compound & space group & system & theory & calculated smallest direct gap [eV] & measured \\
\hline
Mg4HfN4 & #215 & - & HSEsol & 3.773 & - \\
lithium metagermanate & #36 & ε_biax = -0.8% in the (001) plane & PBE+D3 & 3.881 & unstrained Li2GeO3 (Cmc21): optical gap 6.0 eV \\
MgZnF4 & #141 & - & PBE & 4.360 & - \\
Ti2N2FBr & - & sheet, +1% in-plane biaxial strain & GLLB-SC & 1.642 & - \\
Cs2TlBiBr6 & #225 & ε_biax = +1.5% in the (001) plane & GLLB-SC & 3.192 & - \\
SbNbF8 & Cmmm & - & PBE & 2.024 & - \\
Ba2ZrTiO6 & #123 & - & HSE06 & 3.321 & - \\
CaH4ZnO4 & - & sheet, +1% biaxial strain in its plane & HSE06@PBE & 4.722 & - \\
Sr2ZrSnO6 & #87 & uniaxial strain ∥ [001]: +1.6% & HSE06@PBE & 5.952 & - \\
calcite-type ScBO3 & R-3c & - & GW (G0W0@PBE) & 6.934 & - \\
Cu2ClBr & #156 & - & HSE06 & 2.178 & - \\
hexagonal La2O3 & P-3m1 & +1% biaxial strain in the (0001) plane, other dimensions held & PBE & 3.975 & La2O3 (C-form, Ia-3): optical gap 5.6 eV (film, onset of strong absorption, UV absorption edge) \\
GaAlO3 & R3c & - & SCAN & 4.681 & GaAlO3 (alloy, R-3c): band gap 6.45 eV (film, XPS energy-loss onset) \\
ZrCoBi & #216 & - & GW (G0W0@PBEsol) & 1.709 & - \\
NaScO2 & #166 & constrained to the NaLuO2 lattice & PBE+U & 4.022 & - \\
lithium zinc antimonide & #186 & - & AM05+U & 0.610 & - \\
Ga3As2N & #9 & constrained to the Ga3P2N lattice & PBE & 0.437 & - \\
mercury(II) sulfate & #216 & - & HSE03 & 3.542 & - \\
GaAlPSb & #25 & - & PW91 & 0.391 & - \\
aluminium orthophosphate & #4 & - & PBE0@PBE & 8.142 & - \\
MgCd2ZnSe4 & #82 & ε_biax = +1.2% in the (001) plane & HSE06@PBE & 1.862 & - \\
Zn2GaAl3O8 & #8 & constrained to the Zn2InAl3O8 lattice & PBE & 1.994 & - \\
SrMnSbF & #129 & ε_biax = -0.75% in the (001) plane & PBE & 0.771 & - \\
tungsten(IV) selenide & - & sheet & HSE06@PBE & 2.042 & - \\
Ge4N4OS & #8 & - & LDA & 2.753 & - \\
CdHgZnS3 & #156 & - & HSE06@PBE & 1.512 & - \\
RbNaLi2O2 & Pmn21 & +1.2% uniaxial strain along [001] & PBEsol & 1.614 & - \\
normal spinel Mg2TiO4 & Fd-3m & - & rev-vdW-DF2 & 4.548 & - \\
zinc-blende SiGe & - & ε_biax = +1.2% in the (110) plane & HSEsol & 2.224 & - \\
pyrochlore lutetium dititanate & - & - & PBE0 & 5.102 & - \\
elemental selenium & #152 & ε_biax = +1.2% in the (0001) plane & HSE06@PBE & 1.193 & unstrained Se (P3221): smallest direct gap 1.95 eV (at an unstated temperature) \\
Ge3Si5 & Cmm2 & +1.6% uniaxial strain along [010], other dimensions held & PBEsol & 0.317 & - \\